First-principles data

At the rev-vdW-DF2 level, In4GaAs3Sb2 [R3m] shows an atomic volume of 30.6 Å^3/atom. According to PBEsol, the magnesium gallium silicide Mg2GaSi [Amm2, orthorhombic] (-1.5% [100] uniaxial strain) has an atomic volume of 18.9 Å^3/atom. At the PBEsol level, intermetallic NiSn4 [I4/mmm, tetragonal] ((001) plane strained biaxially by +1.2%) shows an atomic volume of 23.7 Å^3/atom. Measurements on ZrCl2 (R3m) find a volume of 21.33 Å³/atom (diffraction). According to rVV10, 3R-ZrCl2 [R3m] has an atomic volume of 21.9 Å^3/atom. Experiment gives InVO4 (Cmcm) a volume of 13.53 Å³/atom (diffraction). According to r2SCAN+D3(BJ), monoclinic InVO4 [C2/m] has an atomic volume of 13.7 Å^3/atom. According to LDA, NbRb3SeTe3 [R3m, rhombohedral] ((0001) plane strained biaxially by +1.2%) has an atomic volume of 37.8 Å^3/atom. At the AM05 level, intermetallic Ta5W4 [P-3m1, trigonal] shows an atomic volume of 16.7 Å^3/atom. According to PET-MAD-S 1.6 (machine-learned potential), the francium rubidium tantalum oxide FrRb2TaO4 [I-42m, tetragonal] ((001) plane strained biaxially by -2%) has an atomic volume of 23.8 Å^3/atom. At the LDA level, intermetallic Ti2GaAl [Fm-3m, cubic] shows an atomic volume of 15.0 Å^3/atom. At the rSCAN level, intermetallic BaSrIn [F-43m, cubic] shows an atomic volume of 47.7 Å^3/atom. At the HSE06 level, the barium strontium sulfide Ba2SrS3 [P-3m1, trigonal] shows an atomic volume of 31.0 Å^3/atom. At the HSE06+D3(BJ) level, 1T-VS2 [P-3m1] shows an atomic volume of 16.5 Å^3/atom.